Simulation summary

A (2-1-13) slab of Mn3CoSi4 [R3, #146] was studied in DFT (r2SCAN), where its E_surf equals 1.9 J/m².
Within hybrid DFT (HSE06), ZrCoBi [F-43m, #216] is found to have a calculated smallest direct gap of 2.31 eV and a calculated fundamental gap including spin–orbit effects of 1.26 eV.
SrMo2O4 [I41/amd, #141] (u: 4.0, double counting: following, bands: r2scan, kelvin: 600) was studied in r²SCAN+DMFT at 600 K with U = 4 eV, paramagnetic, where its paramagnetic DMFT band gap equals 1.5 eV, its largest long-time local moment (z component, paramagnetic DMFT) equals 2.75 μ_B and its largest equal-time local moment ⟨m_z²⟩^(1/2) from dynamical mean-field theory (DMFT) equals 2.92 μ_B.
MgCdGe2As4 [I-4] was studied in G0W0 from r²SCAN (with r²SCAN's spin-orbit coupling added), where its calculated min. direct gap (G0W0, incl. SOC) equals 1.14 eV and its smallest vertical gap minus band gap by single-shot GW including spin-orbit effects equals 0.00 eV.
Within DFT (r2SCAN), CaH2 [Fm-3m] is found to have a net magnetic moment μ of 0.0 μB/atom.
MgCu2-type ScAl2 was studied in DFT (r2SCAN), where its crystal density equals 3.05 g/cm3, its energy above the lowest-energy combination of other phases equals -51 meV/atom, its E_coh per atom equals 4.27 eV/atom and its D(EF) equals 0.57 per eV per atom. Experiment gives ScAl2 (Fd-3m) a density of 3.017 g/cm³ (X-ray density).
HfMn6Sn6 [P6/mmm, #191] (double counting: fixed, kelvin: 600) was studied in r²SCAN+DMFT at 600 K with a fixed double counting, where its percentage of magnetic-ion-derived states at the poorer edge of the DMFT gap Eg, reported as 0 if Eg is zero or set by a wide band equals 0.00 %.
Within hybrid DFT (HSE06), Eu2MgH6 [P-3m1, #164] is found to have a cell volume per atom of 12 Å³ per atom.
Within hybrid DFT (HSE06), In4SnO7 [Pmn21, #31] is found to have a calculated smallest direct gap of 2.87 eV and a calculated fundamental gap including spin–orbit effects of 2.23 eV.
K3NaRu2O8 [P-3m1, #164] was studied in hybrid DFT (HSE06), where its calculated band-gap energy equals 2.5 eV.
BaZn(CO3)F2 [P63/m, #176] was studied in AFQMC on the volume (with the RPA's size correction), where its B_AFQMC equals 65.5 GPa, its V_AFQMC equals 12.44 Å³ per atom and its relative AFQMC correction to the equilibrium volume equals -0.6 %. As measured, BaZn(CO3)F2 (P63/m) has a volume of 12.56 Å³/atom (diffraction).
Within r²SCAN+U+rVV10, Ca2V3O8 [C2/m] (remark: the magnetic order is undecided) is found to have a max. atomic moment of 0.81 μ_B, a saturation magnetic polarisation Js of 0.23 T and an energetic preference for ferromagnetism over the lowest-lying alternative ordering of 0.0 meV per magnetic atom.
Zn5SeS4 [I-4m2] was studied in DFT (r2SCAN), where its E_f equals -0.9 eV/atom.
Gd3GaO6 [Cmc21, #36] was studied in hybrid DFT (HSE06), where its calculated smallest direct gap equals 5.41 eV and its calculated fundamental gap including spin–orbit effects equals 5.24 eV.
Within DFT (r2SCAN), the (102) surface of LaCu [Pnma] (remark: perhaps lowered by a distortion) is found to have an E_surf of 0.9 J/m².
AgIn3P2Te2 [P-4m2, #115] was studied in r²SCAN+rVV10, where its E_f equals -0.3 eV/atom.